Computed values

Cd2Hg2SeTe3 (space group Pmm2), neutral Te vacancy (site 1 of 2), 32-atom cell by PBEsol => calculated widest gap near the Fermi level 0.576 eV, calculated gap between filled and empty levels 0.576 eV
SrTiF6 (space group Fm-3m), Bi substituting for Ti, 1 in 4 by r2SCAN => calculated widest gap near the Fermi level 2.610 eV, calculated gap between filled and empty levels 0.554 eV
Zn2HgMgTe4 (space group I-4, tetragonal), Ga atom occupying a Zn lattice site (site 1 of 2), 1-in-8 replacement by DSH => calculated widest gap near the Fermi level 1.278 eV, largest spin moment on one atom 0.102 μB
Ba2BO3Br (space group P-3m1), Al substituting for B, 1 in 6 by HSE06 => calculated widest gap near the Fermi level 4.786 eV, calculated gap between filled and empty levels 4.786 eV
Ca2SiS4 (space group Fddd, orthorhombic), Y atom occupying a Ca lattice site, 1-in-8 replacement by r2SCAN (remark: doubtful: the moment doesn't fit the electron count, so bands are partly filled on this k-mesh) => calculated widest gap near the Fermi level 2.600 eV, calculated gap between filled and empty levels 0.000 eV
GaAl5P6 (space group R3), Pb substituting for Al (site 2 of 3), 1 in 20 by HSE06 => calculated widest gap near the Fermi level 1.254 eV, calculated gap between filled and empty levels 0.297 eV, net spin moment of the cell 1 μB, largest spin moment on one atom 0.110 μB
LuNaCs2At6 (space group Fm-3m, cubic) by TM => calculated widest gap near the Fermi level 2.654 eV, calculated gap between filled and empty levels 2.654 eV
MgFr2S2 (space group Ibam, orthorhombic), Sb atom occupying a S lattice site, 1-in-12 replacement by HSE06 => calculated widest gap near the Fermi level 1.181 eV, calculated gap between filled and empty levels 1.159 eV, net spin moment of the cell 1 μB, largest spin moment on one atom 0.419 μB
BeK4As2 (space group R-3m, rhombohedral), Te atom occupying an As lattice site, 1-in-8 replacement by r2SCAN => calculated widest gap near the Fermi level 1.084 eV, calculated gap between filled and empty levels 0.000 eV
Ga5In3P8 (space group Cm, monoclinic) by HSE06 => calculated widest gap near the Fermi level 1.696 eV, calculated gap between filled and empty levels 1.696 eV
Al2Ga5ScN8 (space group Cm, monoclinic), Sn atom occupying a Ga lattice site (site 5 of 5), 1-in-10 replacement by mBEEF => calculated widest gap near the Fermi level 2.298 eV, calculated gap between filled and empty levels 0.000 eV
AuYOSe (space group Cmme, orthorhombic), S atom occupying an O lattice site, 1-in-8 replacement by r2SCAN => calculated widest gap near the Fermi level 0.905 eV, calculated gap between filled and empty levels 0.905 eV
KTaO3 (space group Pm-3m), Mg substituting for K, 1 in 8 by LDA (remark: doubtful: the cell's symmetry or starting geometry may have kept it from a lower structure) => calculated widest gap near the Fermi level 2.131 eV; vs experiment: undoped KTaO3 (perovskite, Pm-3m): band gap = 3.5 eV (approximate)
Mo3WS4Te4 (space group Pmm2, orthorhombic) by sX-LDA => calculated widest gap near the Fermi level 0.898 eV, calculated gap between filled and empty levels 0.898 eV
Cd2Pb2S3Te (space group Pm, monoclinic), neutral Te on the S site (site 2 of 3), 32-atom simulation cell by LDA => calculated widest gap near the Fermi level 0.688 eV, calculated gap between filled and empty levels 0.688 eV
BaV2F6 (space group P-31m) by r²SCAN+D3(BJ)-ATM (remark: not the ground state) => calculated widest gap near the Fermi level 1.499 eV, calculated gap between filled and empty levels 1.499 eV
KMnSbCl6 (space group P312), neutral H interstitial, 27-atom cell by r2SCAN => calculated widest gap near the Fermi level 2.438 eV, calculated gap between filled and empty levels 2.438 eV
Ag2Ga2Se3Te (space group C2), P substituting for Se (site 1 of 2), 1 in 12 by r2SCAN => calculated widest gap near the Fermi level 0.789 eV, calculated gap between filled and empty levels 0.000 eV
Ta2ZnO6 (space group P4_2/mnm, tetragonal), Sc atom occupying a Ta lattice site, 1-in-8 replacement by r2SCAN => calculated widest gap near the Fermi level 3.362 eV, calculated gap between filled and empty levels 0.000 eV; vs experiment: undoped Ta2ZnO6 (Pbcn): band gap = 4.36 eV
ZnCd3S3Te (space group Cm, monoclinic), Mg atom occupying a Zn lattice site, 1-in-4 replacement by r²SCANh => calculated widest gap near the Fermi level 1.363 eV, calculated gap between filled and empty levels 1.363 eV
Ti3Sr2BaO9 (space group P4/mmm, tetragonal), N atom occupying an O lattice site (site 4 of 4), dopant: N, 11.1% by HSE06 (remark: doubtful: the cell's symmetry or starting geometry may have kept it from a lower structure) => calculated widest gap near the Fermi level 0.681 eV, calculated gap between filled and empty levels 0.000 eV
Cu2ZnSnS4 (space group I-42m), Mn substituting for Cu, 1 in 8 by sX-LDA (remark: doubtful: the moment doesn't fit the electron count, so bands are partly filled on this k-mesh) => calculated widest gap near the Fermi level 1.009 eV, calculated gap between filled and empty levels 0.000 eV, net spin moment of the cell 4.751 μB, largest spin moment on one atom 4.641 μB
AlInP2 (space group I-42d, tetragonal) by LDA => calculated widest gap near the Fermi level 1.549 eV, calculated gap between filled and empty levels 1.549 eV; vs experiment: Al0.5In0.5P (alloy, F-43m): smallest direct gap = 2.69 eV (film, 5 K)
WSeTe (space group Pmmn, orthorhombic), neutral Se on the Te site, 24-atom simulation cell by HSE06 => calculated widest gap near the Fermi level 1.306 eV, calculated gap between filled and empty levels 1.306 eV
InK2CsCl6 (space group R3, rhombohedral), neutral K on the Cs site, 40-atom simulation cell by r2SCAN => calculated widest gap near the Fermi level 4.279 eV, calculated gap between filled and empty levels 4.279 eV
BSF (space group Amm2), neutral Li interstitial, 24-atom cell by HSE06+D3(BJ) => calculated widest gap near the Fermi level 3.070 eV, calculated gap between filled and empty levels 0.000 eV
Zn2Cd3MgO6 (space group R3, rhombohedral), neutral O vacancy (site 1 of 4), 24-atom simulation cell by PBEsol => calculated widest gap near the Fermi level 0.646 eV, calculated gap between filled and empty levels 0.646 eV
thortveitite-type Sc2Ge2O7 (space group C2/m, monoclinic), Li atom occupying a Ge lattice site, dopant: Li, 12.5% by AM05 => calculated widest gap near the Fermi level 3.526 eV, calculated gap between filled and empty levels 0.098 eV
low cristobalite (SiO2), neutral O vacancy, 24-atom simulation cell by LMBJ => calculated widest gap near the Fermi level 8.926 eV, calculated gap between filled and empty levels 8.926 eV; vs experiment: undoped SiO2 (phase not stated): band gap = 9.0 eV (300 K)
SnCdGe2O7 (space group Imma, orthorhombic) by HSE06 => calculated widest gap near the Fermi level 2.548 eV, calculated gap between filled and empty levels 2.548 eV
K3Ag3Os3I2Cl16 (space group P1), close pair by HSEsol => calculated widest gap near the Fermi level 1.502 eV, calculated gap between filled and empty levels 1.128 eV, net spin moment of the cell 6 μB, largest spin moment on one atom 1.334 μB
In3TeSeS (space group P3m1, trigonal), neutral S vacancy (site 1 of 2), 36-atom simulation cell by GW (G₀W₀@r²SCAN) => calculated widest gap near the Fermi level 0.785 eV, calculated gap between filled and empty levels 0.785 eV